Calculated properties

At the PET-OMAD-S (machine-learned potential) level, Al at the Si position (Al_{Si}) in V5RuSi2 (space group P-4m2, no. 115) (1 in every 8 substituted) shows a ΔE_sub of 1.29 eV. At the optB88-vdW level, the (001) surface of Sr5Ga2 (space group C2/c) (8.1 Å film) shows a WF of 2.80 eV. At the TASK level, the (110) surface of Al2Se3 (space group Imm2) (18.1 Å film) shows a VBM depth below vacuum of 6.66 eV. According to DFT (r2SCAN), the Hf5Fe4Pd (101) surface (space group P4/mmm, no. 123) (film thickness 12.1 Å) has a DOS within ~0.2 eV of EF of 0.615 states/eV per atom. At the DFT (r2SCAN) level, the Ca3Mg4Y2 (10-10) surface (space group P-3m1, no. 164) (film thickness 9.5 Å) shows a WF of 2.94 eV. According to N12, the Li2RaSiS4 (100) surface (space group I-42m, no. 121) (film thickness 6.6 Å) (remark: doubtful: it includes the strain energy of another functional's geometry) has a γ_surf of 0.36 J m⁻². According to DFT (LDA), Cl at the S position (Cl_{S}) (site 3 of 3) in HfSn3S3Se5 (space group P3m1, no. 156) (1 in every 9 substituted) (remark: doubtful) has a total magnetic moment per cell of 0.015 μB and a largest atomic spin magnetic moment of 0.001 μB. According to DFT (LDA), Al at the Sn position (Al_{Sn}) (9-fold site) in La10Sn4O3 (space group I4/mmm, no. 139) (1 in every 8 substituted) has a DOS within ~0.4 eV of EF of 0.819 states/eV per atom. According to DFT (r2SCAN), PbSn2Se2Te (space group P3m1, no. 156) has an orientationally averaged effective hole mass (harmonic average) of 0.136 m0. At the optB86b-vdW level, bismuth telluride (space group Cm, no. 8) shows an atomic volume of 35.1 Å³ per atom. Measurements on Bi2Te3 (R-3m) find a volume of 33.95 Å³/atom (diffraction). According to rev-vdW-DF2, Ca at the Li position (Ca_{Li}) in LiWF6 (space group Fm-3m, no. 225) (1 in every 4 substituted) (remark: doubtful: the average over energy may be far from the value at the Fermi level itself, and can even change the other way) has a DOS within ~0.4 eV of EF of 0.987 states/eV per atom. At the SevenNet-0 (machine-learned potential) level, a neutral Ni vacancy in Ni4CuIn (space group F-43m) (24-atom cell, from the pure elements) shows a ΔEf of 0.66 eV. At the DFT-PBEsol level, C at the N position (C_{N}) (next to 6 Hf) in ordered Hf0.5Zr0.25Ti0.25N (space group P3m1, no. 156) (1 in every 16 substituted) shows a ΔE_sub of 2.10 eV. At the DFT-PBEsol level, Ta6RhPt5 (space group Immm, no. 71) shows a lowest zone-center optical phonon frequency (negative if imaginary) of 96.96 cm^-1. At the DFT-PBEsol level, Au3GaSn (space group P2_1/m, no. 11) shows a DOS within ~0.2 eV of EF of 0.349 states/eV per atom. According to HSE12s, the TiNbV (110) surface (space group P4/nmm, no. 129) (film thickness 4.5 Å) has a calculated band gap of 0.00 eV. At the PET-OMAD-S (machine-learned potential) level, a neutral native Ag interstitial (Ag_{i}) in AgAuS2 (space group C2/m, no. 12) (36-atom host supercell, chemical potentials taken from the elemental phases) shows a ΔEf of 0.19 eV. At the hybrid DFT (HSE06) level, the Fe3CoPt4 (110) surface (space group P4/mmm, no. 123) (film thickness 9.5 Å) shows a calculated band gap of 0.00 eV. At the DFT (LDA) level, Ir2Rh3 (space group P-1, no. 2) shows a DOS within ~0.4 eV of EF of 1.171 states/eV per atom. According to r2SCAN+D4+SOC, Fr4HgAsP (space group P21/m) (remark: doubtful: it includes the strain energy of another functional's geometry) has a ΔEf of -0.49 eV atom⁻¹. According to DFT-PBEsol, CdZn2Te3 (space group Imm2, no. 44) (remark: without LO-TO splitting) has a highest-frequency Γ mode without LO–TO splitting of 182 cm^-1. According to DFT-PBEsol, a neutral Zn-site vacancy (V_{Zn}) in RhZn2Ga (space group P4/mmm, no. 123) (cell size N_atoms = 32) has a DOS within ~0.4 eV of EF of 0.401 states/eV per atom. At the rVV10 level, Zr2Sn3S7Se3 (space group Cm, no. 8) shows a K0 of 34 GPa. At the DFT-PBEsol level, a (010) surface slab of copper germanium telluride (slab thickness of about 13 Å) shows a lattice parameter a of 4.269 Å, a b of 5.862 Å, a mean nearest-neighbour distance of 2.509 Å and a thickness between the outermost atoms of 10.80 Å. According to HISS+SOC, the ordered CuIn0.5Ga0.5SeTe (100) surface (space group C2, no. 5) (film thickness 8.8 Å) has a calculated band gap of 1.91 eV. According to DFT (r2SCAN), Si at the Al position (Si_{Al}) in Zr5AlSb3 (space group P6_3/mcm, no. 193) (1 in every 4 substituted) has a ΔE_sub of -0.92 eV. According to r2SCAN+D3(BJ)-ATM+SOC, a nanosheet of ordered InSe0.5S0.5 (space group P6_3mc, no. 186) (4 layers thick) has a VBM depth below vacuum of 5.81 eV. According to HLE17, a (100) film of Mg6AuGa (about 7 Å thick ({110} on the underlying tetragonal axes), with Cd for the outermost Mg) has a DOS within ~0.2 eV of EF of 0.375 states/eV per atom. At the DFT (r2SCAN) level, AgCuIn2Bi2 (space group F222, no. 22) shows a DOS within ~0.4 eV of EF of 0.366 states/eV per atom. At the r2SCAN+SOC level, ordered Ir4Mg2.5Cd0.5Si (space group Amm2, no. 38) (remark: doubtful: it includes the strain energy of another functional's geometry) shows an Ir4Cd3Si–Ir4Mg3Si mixing energy (I4/mmm endmembers as reference) of -9.133 meV atom⁻¹. According to r2SCAN+SOC, Mg at the Sc position (Mg_{Sc}) in CaScPt2Ga2 (space group P-3m1, no. 164) (1 in every 6 substituted) has a DOS within ~0.4 eV of EF of 0.501 states/eV per atom. According to RPA@r2SCAN, Na2LiRhH6 (space group Fm-3m, no. 225) (remark: doubtful: it includes the strain energy of another functional's geometry) has a ΔEf of -0.38 eV atom⁻¹.